Within r2SCAN+rVV10, CuGa2AsS2 (I-4m2) is found to have a K_0 of 83 GPa.
Within DFT (r2SCAN), InRhAu₂ (P4/mmm, no. 123) is found to have a formation enthalpy of -0.2 eV atom⁻¹.
Experimentally, Al2S3 (P61) has a formation enthalpy of -724 kJ/mol, or -1.501 eV/atom (single crystal, 298 K). Al₂S₃ (Imm2, no. 44) was studied in r2SCAN+rVV10, where its formation enthalpy equals -1.2 eV atom⁻¹.
LiCa3OsO6 (R-3c) was studied in DFT (r2SCAN), where its formation enthalpy equals -2.5 eV atom⁻¹.
Within DFT (r2SCAN), In₃O₄ (Fd-3m, no. 227) is found to have a formation enthalpy of -1.6 eV atom⁻¹.
In the lab, Fe3Si (Fm-3m) shows a volume of 11.24 Å³/atom (diffraction). Within DFT (r2SCAN), gupeiite (Fe₃Si) is found to have a volume of 11 Å3/atom.
Te (I422, no. 97) was studied in r2SCAN+rVV10, where its magnetic moment per atom equals 0.0 μB/atom.
Within DFT (r2SCAN), CaMn3Al9 (C2/m) is found to have a magnetic moment per atom of 0.0 μB/atom.
Within the RPA on the bulk modulus (on r2SCAN's orbitals), ZrGeSb (P4/nmm, no. 129) is found to have a bulk modulus in the random-phase approximation of 112 GPa.
Within DFT (r2SCAN), ZnMn₂N (Cmcm, no. 63) is found to have a max. atomic moment of 3.05 μB, a J_s of 0.00 T, a magnitude of the spin polarization at the Fermi level of 0.00 % and a magnetic energy difference ΔE = E_other − E_FM (lowest-energy other order) of -248 meV per magnetic atom.
Within a learned potential, at 300 K with vibrations, on a structure that the potential relaxed and DFT didn't, Co₂YSi₂ (I4/mmm, no. 139) is found to have a finite-temperature volume V at room temperature (MLIP, vibrations included) of 14.61 Å3/atom.
Ti₃Nd₂O₈Br₂ (Pbcn, no. 60) was studied in r2SCAN+rVV10, where its volume equals 15 Å3/atom.
CuMn₂V₃P₆O₂₄ (P1, no. 1) was studied in hybrid DFT (HSE06) (remark: the magnetic order is undecided), where its max. atomic moment equals 4.33 μB, its J_s equals 0.00 T and its magnetic energy difference ΔE = E_other − E_FM (lowest-energy other order) equals -3 meV per magnetic atom.
Rb₂ThAs₂O₈(110) (P2₁/c, no. 14) was studied in r2SCAN+rVV10, where its γ_surf equals 0.6 J/m².
GaAgTeSe (I2₁2₁2₁, no. 24) was studied in hybrid DFT (HSE06), where its calculated bandgap equals 1.3 eV.
Within DFT (r2SCAN), Mn2Pt5Ga (Cmmm) is found to have a modulus of rigidity of 80 GPa and a modulus of elasticity in tension of 212 GPa.